r2SCAN+rVV10 predicts that Pb<sub>3</sub>SeO<sub>6</sub> (Cmcm) (at p = 3 GPa) has a mean atomic volume of 17.3 Å^3/atom.

MACE-MPA-0 (machine-learned potential) predicts that LaScO<sub>3</sub> (C2/m) has a mean atomic volume of 14.3 Å^3/atom. Experiment gives LaScO3 (Pnma) a volume of 13.31 Å³/atom (diffraction).